First-principles data

| formula | space group | system | method | remark | result | lab value |
|---|---|---|---|---|---|---|
| GaInNSb | P4/nmm, No. 129 | - | DFT-PBEsol | - | frequency of the lowest Γ-point optical mode (negative values denote imaginary frequencies) 25.79 cm^-1 | - |
| AgAl7 | Cmmm, No. 65 | - | vdW-DF | doubtful | mean density of states in a window of roughly ±0.2 eV centred on EF 0.327 states/eV per atom | - |
| Y2Ni2Al | Immm | - | SevenNet-l3i5 (machine-learned potential) | - | cell volume per atom 19.0 Å^3/atom | - |
| AlGaSc | Cmcm, No. 63 | - | PET-OMat-S (machine-learned potential) | - | GH 41.91 GPa; E_VRH 106.9 GPa; Poisson's ratio νH in the Hill approximation 0.276; polycrystalline longitudinal sound velocity 5.643 km/s; vt (polycrystal) 3.139 km/s; elastic Debye temperature θD 394.0 K | - |
| HfPd2Cu | I4/mmm | - | optB88-vdW | - | formation enthalpy -0.64 eV per atom | - |
| CsRbS4Y2 | P-6m2, No. 187 | - | PBEsol+SOC | - | elastic stiffness constant C13 25.61 GPa; elastic stiffness constant C33 86.92 GPa; elastic stiffness constant C44 26.08 GPa; Poisson's ratio νH in the Hill approximation 0.250; polycrystalline longitudinal sound velocity 4.535 km/s; vt (polycrystal) 2.620 km/s | - |
| HfS4Sn | C2/m, No. 12 | - | HSE06+D3(BJ) | - | computed band gap 1.04 eV | - |
| HRhTe2 | Pmn21, No. 31 | - | rVV10 | - | formation enthalpy -0.09 eV per atom | - |
| AgCl6CsSn | P312, No. 149 | applied [11-20]–[1-100] shear of +4.5% | DFT-r2SCAN | - | frequency of the lowest Γ-point optical mode (negative values denote imaginary frequencies) 20.41 cm^-1; mean electronic dielectric constant ε∞ 2.611; long-wavelength refractive index n∞ averaged over polarisation directions 1.616 | - |
| RaTe2 | C2/c, No. 15 | - | AM05 | - | formation enthalpy -1.10 eV per atom | - |
| CaHg | Cmcm, No. 63 | - | DFT-PBEsol | - | frequency of the lowest Γ-point optical mode (negative values denote imaginary frequencies) 50.67 cm^-1 | - |
| Li2ScAlO4 | I-42m | - | WC | doubtful: it includes the strain energy of another functional's geometry | formation enthalpy -2.94 eV per atom | - |
| Cd2ThS4 | Cmmm | - | DFT-PBEsol | - | formation enthalpy -1.06 eV per atom | - |
| CaN2Sn | I-42d, No. 122 | - | DD-RSH-CAM | - | computed smallest valence-to-conduction band gap at the same k-point 2.657 eV | CaN2Sn (R-3m): band gap 2.3 eV (UV-vis diffuse reflectance) |
| GePb | Pmma, No. 51 | fixed SnGe cell | DFT-HSE06 | - | computed band gap 0.00 eV | - |
| B20 manganese monogermanide | - | - | CHGNet 0.3.0 (machine-learned potential) | without LO-TO splitting | highest-frequency Γ mode without LO–TO splitting 187 cm^-1 | - |